Crystal; Space group; Theory; Remark; Result; experiment
Ni2SiO4; Pnma; r2SCAN+U; -; "largest local moment 1.72 μ_B; magnetisation μ0M 0.00 T; magnetic energy difference ΔE = E_other − EFM (lowest-energy other order) -4 meV per magnetic atom"; ordered moment 2.03 μB (for Ni, 2 K, neutron powder diffraction)
SnMn₂Sb; P6₃/mmc; r²SCAN; -; "largest local moment 3.88 μ_B; magnetisation μ0M 0.00 T; absolute spin polarisation at the Fermi level 0.0 %; magnetic energy difference ΔE = E_other − EFM (lowest-energy other order) -6.4 meV per magnetic atom"; -
ordered Ba₁.₅Sr₀.₅TiReO₆; I4̄2d; r²SCAN; -; "largest local moment 1.17 μ_B; magnetisation μ0M 0.00 T; magnetic energy difference ΔE = E_other − EFM (lowest-energy other order) -207.7 meV per magnetic atom"; -
AuMn₂; P6₂22; r²SCAN; -; "largest local moment 4.04 μ_B; magnetisation μ0M 0.00 T; absolute spin polarisation at the Fermi level 0.0 %; magnetic energy difference ΔE = E_other − EFM (lowest-energy other order) -253 meV per magnetic atom"; AuMn2 (I4/mmm): ordered moment 4.56 μB (single crystal, for Mn, 295 K, single-crystal neutron diffraction)
V₄Na₅O₈; P3̄m1; r²SCAN; -; "largest local moment 1.55 μ_B; magnetisation μ0M 0.01 T; absolute spin polarisation at the Fermi level 57 %; magnetic energy difference ΔE = E_other − EFM (lowest-energy other order) -47.9 meV per magnetic atom"; -
Fe₂TlO₅; P1̄; r2SCAN+U; the magnetic order is undecided; "largest local moment 3.91 μ_B; magnetisation μ0M 0.51 T; magnetic energy difference ΔE = E_other − EFM (lowest-energy other order) -87 meV per magnetic atom"; -
MnCrSb; P4₂/mmc; r²SCAN; -; "largest local moment 4.16 μ_B; magnetisation μ0M 0.00 T; magnetic energy difference ΔE = E_other − EFM (lowest-energy other order) -321 meV per magnetic atom"; -
Rh₈Fe; P3̄m1; GGA-PBE; -; "largest local moment 2.75 μ_B; magnetisation μ0M 0.00 T; absolute spin polarisation at the Fermi level 0.0 %; magnetic energy difference ΔE = E_other − EFM (lowest-energy other order) -2 meV per magnetic atom"; -
Mg2TiH6; Immm; r²SCAN; -; "largest local moment 0.74 μ_B; magnetisation μ0M 0.00 T; absolute spin polarisation at the Fermi level 0.0 %; magnetic energy difference ΔE = E_other − EFM (lowest-energy other order) -202 meV per magnetic atom"; -
Co₂LaRaO₅; C2/m; r2SCAN+U; the magnetic order is undecided; "largest local moment 2.78 μ_B; magnetisation μ0M 0.09 T; magnetic energy difference ΔE = E_other − EFM (lowest-energy other order) -171 meV per magnetic atom"; -
V₃Fe₃O₁₀; P1̄; r2SCAN+U; the magnetic order is undecided; "largest local moment 3.89 μ_B; magnetisation μ0M 0.77 T"; -
FeBa₂O₃; Pnma; r2SCAN+U; -; "largest local moment 3.21 μ_B; magnetisation μ0M 0.00 T; magnetic energy difference ΔE = E_other − EFM (lowest-energy other order) -20 meV per magnetic atom"; -